Calculated properties

Q: What does HSE give for PbSnO3 (lead metastannate) [R-3] (under uniaxial strain of +4.5% in the [1-100] direction, other dimensions fixed)?
A: The theoretical lowest direct band-gap energy E_dir is 4.323 eV.
When unstrained PbSnO3 (Fd-3m) is measured, the band gap is 2.8 eV (powder, UV-vis diffuse reflectance).